Simulation summary

HSE gives MnGaIrO6 (C2/c) a computed band gap of 1.1 eV.
HSE predicts that KYbMo2O8 (Pbcn, #60) has a computed band gap of 4.4 eV.
r²SCAN gives Sr3Cu2In7 (R-3m, #166) a computed band gap of 0.0 eV.
HSE gives RbZnPO4 (P2_1, #4) a computed band gap of 5.7 eV.
HSE predicts that CoPtCu (Pmmn, #59) has a computed band gap of 0.0 eV.
HSE gives RbKTeO4 (Ama2) a computed band gap of 4.7 eV.
HSE gives Ac(BH4)3 (Fm-3c, #226) a computed band gap of 6.5 eV.
HSE predicts that ZrW2O8 (C2/m, #12) has a computed band gap of 4.8 eV. Experiment gives ZrW2O8 (P213) a band gap of 4.0 eV (powder).
HSE predicts that GaZrS (P4/nmm) has a computed band gap of 0.0 eV.
HSE predicts that YN (P6_3/mmc, #194) has a computed band gap of 1.7 eV. As measured, YN (Fm-3m) has a band gap of 1.5 eV.
HSE gives KSr2TaO5 (Immm) a computed band gap of 4.9 eV.
HSE gives CsErS2 (P6_3/mmc, #194) (remark: 4f levels left out) a computed band gap of 3.1 eV.
r²SCAN gives Ba2Sn8Sb (P-1, #2) a computed band gap of 0.0 eV.
HSE gives AlCr3VS8 (R3m, #160) a computed band gap of 1.5 eV.
HSE gives YAuTe2 (Imm2, #44) a computed band gap of 0.0 eV.
HSE gives C11H18O4 (P2_1, #4) a computed band gap of 6.2 eV.
r²SCAN predicts that Nb3AsN (Cmcm, #63) has a computed band gap of 0.0 eV.
HSE predicts that SrYAgBr6 (P-31c, #163) has a computed band gap of 4.7 eV.
r²SCAN predicts that Rb3AsO3 (P2_13, #198) has a computed band gap of 3.8 eV.
HSE predicts that La2MnAlS6 (P2_1/c, #14) has a computed band gap of 1.1 eV.
HSE gives Mg3MnCl8 (R-3m, #166) a computed band gap of 5.4 eV.
HSE gives NH4Zn(HPO4)(H2PO4) (P21/c) a computed band gap of 6.7 eV.
r²SCAN predicts that RbNbWO6 (Imma, #74) has a computed band gap of 3.1 eV.
HSE gives TlCaTiBr6 (C2/c, #15) a computed band gap of 2.5 eV.
HSE predicts that Si2As2O7 (P-1) has a computed band gap of 6.0 eV.
HSE gives Rb2KAu3Bi2 (R-3m, #166) a computed band gap of 1.4 eV.
r2SCAN+rVV10 gives KPuH2Br8 (P-1, #2) a computed band gap of 0.9 eV.
HSE gives K3MnZr2Te6 (C2/m, #12) a computed band gap of 0.7 eV.
r2SCAN+U gives Fe4(P4O13)(PO4)(P2O7) (P-1, #2) a computed band gap of 0.1 eV.
r2SCAN+rVV10 gives Rb4PaNp3S8 (R-3m, #166) a computed band gap of 0.0 eV.
HSE gives CuFe2Ti3(PO4)6 (P1, #1) a computed band gap of 2.4 eV.
HSE gives Hf2Se3S (Pmn21) a computed band gap of 1.3 eV. As measured, Hf2Se3S (alloy, P-3m1) has a band gap of 1.35 eV (300 K, optical absorption edge).